DFT results

At the HSE06 level, LaCu2BiO2Se2 (P4mm) (+1% biaxial strain in the (100) plane) shows a calculated bandgap of 0.9 eV.
According to HSE12s, Cs2CuCl (Cmcm) (in the unit cell of Cs2AgCl) has a calculated bandgap of 0.0 eV.
At the TPSSh level, Pd2AgS3 (P-3m1) shows a calculated bandgap of 0.5 eV.
At the HSE12 level, ordered InP0.2Sb0.8 (I-4) shows a calculated bandgap of 0.6 eV.
At the RS-DDH level, LaTe2 (C2/m) (-0.75% strain applied along the [100] axis) shows a calculated bandgap of 0.9 eV.
At the PBEsol level, ordered Ba0.5Sr0.5Rh2GeAs (Amm2) shows a calculated bandgap of 0.0 eV.
At the HSEsol level, As (Cmce) shows a calculated bandgap of 0.2 eV. In the lab, it shows a band gap of 0.29 eV (quoted from a scanning tunnelling study).
According to DD-r2SCANH, ZnS (P3m1) ((10-10)-plane biaxial strain: -0.5%) has a calculated bandgap of 3.9 eV. When unstrained ZnS (sphalerite, F-43m) is measured, the band gap is 3.7 eV (0 K).
According to HSE06, AgCuZn2 (Pmm2) has a calculated bandgap of 0.0 eV.
According to LDA+SOC, Au2Ag2Al (I4/mmm) has a calculated bandgap of 0.0 eV.
At the HSE12 level, Sc4AsS3 (I4/mmm) shows a calculated bandgap of 0.0 eV.
According to r2SCAN, ordered AgBr0.2I0.8 (I4/mmm) ((110)-plane biaxial strain: -1%) has a calculated bandgap of 1.2 eV.